DFT (r2SCAN) run on ZrMoO5 (space group #15), O-site N (site 2 of 3), 5% N finished: lattice constant a = 8.283 angstrom, b lattice parameter = 8.067 angstrom, lattice parameter c = 7.950 angstrom, average nearest-neighbor distance at the doped site = 1.743 angstrom, ΔV/V (per-atom volumes) = 0.100 %
DFT-LDA run on Y3CoAl3Sn2 (space group #189), (10-10) surface, 18.6 Å film finished: N(E) within ~0.2 eV of EF = 0.427 states/eV per atom
DFT (r2SCAN) run on Nb5Mo4Ru (space group P4/mmm) finished: lattice constant a = 3.207 angstrom, lattice parameter c = 16.07 angstrom, crystal density = 9.539 g cm⁻³, mean nearest-neighbour distance = 2.773 angstrom, shortest nearest-neighbor distance = 2.760 angstrom
r²SCAN+D3(BJ)-ATM run on Zr5Ge4 (space group P63/mcm), neutral Ge vacancy (8-fold site), 36-atom cell, Zr-rich finished: defect formation enthalpy ΔHf = -0.89 eV
hybrid DFT (HSE06) run on Ge3P4 (space group #215) finished: calculated largest eigenvalue gap in the neighborhood of the Fermi level = 0.782 eV, calculated HOMO-LUMO energy gap ΔEHL = 0.782 eV
r²SCAN+D4 run on BaLaNO (space group #29), neutral N self-interstitial, 32-atom cell, from the pure elements (remark: doubtful: it includes the strain energy of another functional's geometry) finished: defect formation enthalpy ΔHf = 0.39 eV
DFT (r2SCAN) run on Sr2Ag4SbAs3 (space group #115), neutral vacant As site (8-fold site), 30-atom cell, from the pure elements finished: defect formation enthalpy ΔHf = 0.12 eV
hybrid DFT (HSE06) run on La2CrAl3 (space group #194) finished: N(E) within ~0.4 eV of EF = 0.453 states/eV per atom, spin polarization ratio near the Fermi energy = 15.02 %, largest atomic spin magnetic moment = 3.970 μB
DFT (PBEsol) run on TaMn2Cr3 (space group #38) finished: average distance from Mn to its 8 nearest neighbors = 2.504 angstrom
hybrid DFT (HSE06) run on AuCu3 (space group #194), neutral Cu-on-Au antisite, 24-atom cell, Au-rich (remark: doubtful: it includes the strain energy of another functional's geometry) finished: defect formation enthalpy ΔHf = 0.33 eV
HSEsol run on Hf5CuZn4 (space group #123), (101) surface, 9.5 Å film finished: vacuum work function = 4.07 eV
hybrid DFT (HSE06) run on paratellurite (tellurium dioxide), Te-site Cr, 1 in 8 (remark: doubtful: two programs disagree under PBEsol) finished: largest atomic spin magnetic moment = 1.598 μB
DFT (PBEsol) run on In4PAs3 (space group #166), neutral vacant In site (next to 6 As), 32-atom cell, from the pure elements finished: defect formation enthalpy ΔHf = 2.00 eV
HISS run on Rb2Sc2Bi2Se (space group #139) finished: N(E) within ~0.4 eV of EF = 0.154 states/eV per atom
DFT (r2SCAN) run on AgZn4 (space group #139) finished: cell volume per atom = 14.8 Å³/atom
hybrid DFT (HSE06) run on SrCaAg2 (space group #51), neutral vacant Ca site, 32-atom cell, from the pure elements (remark: doubtful: it includes the strain energy of another functional's geometry) finished: defect formation enthalpy ΔHf = 1.74 eV
N12 run on Ti3CuZn2 (space group #123), (110) surface, 7.8 Å film finished: vacuum work function = 3.62 eV
DFT (r2SCAN) run on Al7P2AsSb4 (space group #160), Al-site Pb (site 3 of 7), 1 in 28 (remark: doubtful: the moment doesn't fit the electron count, so bands are partly filled on this k-mesh) finished: total spin magnetic moment of the cell = 0.640 μB, largest atomic spin magnetic moment = 0.088 μB
HSE03 run on RbTiSe2 (space group #15), (001) surface, 11.0 Å film finished: electron affinity (EA) = 3.83 eV
DFT (PBEsol) run on Ti4Ir7Ge6 (space group #229), neutral Ge-on-Ti antisite, 34-atom cell (remark: doubtful: the average over energy may be far from the value at the Fermi level itself, and can even change the other way) finished: N(E) within ~0.4 eV of EF = 0.556 states/eV per atom
HSE12s run on Sn4GeSi9 (space group #8), neutral vacant Si site (site 8 of 9), 42-atom cell (remark: doubtful: a label or description may not fit the structure that was computed) finished: N(E) within ~0.4 eV of EF = 0.135 states/eV per atom
DFT-LDA run on Ti3Te (space group #223), neutral B interstitial, 32-atom cell, Ti-rich (remark: doubtful: it includes the strain energy of another functional's geometry) finished: defect formation enthalpy ΔHf = 1.37 eV
HLE16 run on wolframite-type zinc tungstate, W-site La, 1 in 4 finished: total spin magnetic moment of the cell = 3 μB, largest atomic spin magnetic moment = 0.811 μB
DFT (PBEsol) run on RbCdInIBr5 (space group #1) (remark: doubtful: the cell and its end members may not have kept one structure) finished: formation energy referenced to the P312 phases of RbCdInBr6 and RbCdInI6 = -2.385 meV atom⁻¹
HISS run on Sc2ZnGa (space group Fm-3m), (110) surface, 4.7 Å film (remark: doubtful: it includes the strain energy of another functional's geometry) finished: surface energy per unit area = 1.43 J/m^2
r²SCAN+rVV10 run on MnCu2Zn6 (space group #12), (001) surface, 11.3 Å film (remark: not the ground state) finished: N(E) within ~0.2 eV of EF = 0.388 states/eV per atom, largest atomic spin magnetic moment = 3.829 μB
DFT (r2SCAN) run on MgZr2Ti (space group #123), neutral Zr-on-Ti antisite, 36-atom cell, from the pure elements finished: defect formation enthalpy ΔHf = 0.20 eV
DFT (PBEsol) run on CeCu2Si2 (space group #139) finished: cell volume per atom = 15.9 Å³/atom; vs lab value: volume 16.59 Å³/atom (198 K, diffraction)
hybrid DFT (HSE06) run on Ba2Nb5O9 (space group P4/mmm), N substituting for O (site 4 of 4), 1 in 18 finished: N(E) within ~0.4 eV of EF = 0.118 states/eV per atom
DFT (r2SCAN) run on RhBr3 (space group C2/m), sheet, 2 layers finished: ionization energy = 6.33 eV
HISS run on CrRh8 (space group #139) finished: N(E) within ~0.2 eV of EF = 0.575 states/eV per atom
DFT (PBEsol) run on La8PdSn2 (space group #12), (001) surface, 12.9 Å film finished: vacuum work function = 3.05 eV